- CsNa2CuS2 [I4/mmm]: HSE12 computed E_g (direct) 4.195 eV
- In2TiF6 (indium titanium fluoride) [C2/m], (010) surface plane, 3.8 Å thick: HSEsol computed E_g (direct) 3.755 eV
- ordered Ga0.4Al0.6P [C2], (100) surface plane, 8.6 Å thick: HSE03 computed E_g (direct) 1.334 eV
- ordered ZnSe0.5Te0.5 [Cm], (010) surface plane, 10.4 Å thick: HISS computed E_g (direct) 2.985 eV [observed: bulk ZnSe0.5Te0.5 (alloy, F-43m): band gap = 2.3 eV]
- In2GaPSb2 [I-4m2], (100) surface, 4.4 Å film: HSE06 computed E_g (direct) 1.369 eV
- BaCuBSe3 [C2/m], (001) surface plane, 21.2 Å thick: HISS+SOC computed E_g (direct) 2.170 eV
- ordered In0.4Ga0.6P [I-4m2], (100) surface plane, 7.9 Å thick: vdW-DF3-opt2 computed E_g (direct) 1.279 eV [observed: In0.4Ga0.6P (alloy, F-43m): band gap = 1.85 eV (approximate, 30-35 nm film made by In ion implantation into GaP(111) and annealing)]
- ordered Si0.5Ge0.25Sn0.25 [Ama2], (100) surface plane, 6.0 Å thick hydrogen-passivated film: HSE06 computed E_g (direct) 1.942 eV
- Na4InBr5 (sodium indium bromide) [I4/m], (100) surface plane, 9.6 Å thick: sX-LDA computed E_g (direct) 3.609 eV
- Ga2BN3 [Imm2], (100) surface plane, 5.9 Å thick: PBEsol computed E_g (direct) 2.319 eV
- Pb2Sn2SeTe3 [R-3m]: HSE06 computed E_g (direct) 0.424 eV
- Cs2TlAs [Amm2], (010) surface, 11.2 Å film: HSE12 computed E_g (direct) 0.697 eV
- InGa2TeSe2 [Cm], sheet, 2 layers: HSE06+D3(BJ) computed E_g (direct) 1.817 eV
- BaScAuTe3 (barium scandium gold telluride) [P2_1/m], (010) surface plane, 13.0 Å thick: HSEsol computed E_g (direct) 1.638 eV
- LaLuO3 (lanthanum lutetium oxide) [R-3]: r2SCAN computed E_g (direct) 4.707 eV [observed: LaLuO3 (Pnma): optical gap = 5.6 eV (at an unstated temperature, on a single crystal)]
- NaAcTe2 (sodium actinium telluride), (11-20) film, roughly 9 Å in thickness, corresponding to a {110} face of the cubic parent: HSE06 computed E_g (direct) 2.419 eV
- ScCuOS [R-3m], (11-20) surface plane, 5.4 Å thick: HISS computed E_g (direct) 2.419 eV
- SrCl4 (strontium chloride) [P-1]: HSE06 computed E_g (direct) 4.505 eV
- Ga2NP [Pmc2_1], (110) surface plane, 6.1 Å thick: r2SCAN computed E_g (direct) 2.300 eV
- KTaO3 [R-3], (11-20) surface, 8.1 Å film: HSE06 computed E_g (direct) 5.856 eV [observed: bulk KTaO3 (Pm-3m): smallest direct gap = 4.15 eV (295 K, spectroscopic ellipsometry)]
- GeP [R-3m], sheet, 1L: rVV10 computed E_g (direct) 1.804 eV [observed: bulk GeP (C2/m): band gap = 0.9 eV]
- Si [C2/m]: HISS computed E_g (direct) 1.507 eV [observed: Si (diamond, Fd-3m): smallest direct gap = 3.4 eV (approximate)]
- Cs2LaAgI6 (cesium lanthanum silver iodide), (10-10) film, roughly 7 Å in thickness, outermost I sites occupied by Cl: HSEsol computed E_g (direct) 3.894 eV
- Tl2HgSnTe4 (thallium mercury tin telluride) [I-42m], (100) surface plane, 16.8 Å thick: HISS+SOC computed E_g (direct) 1.133 eV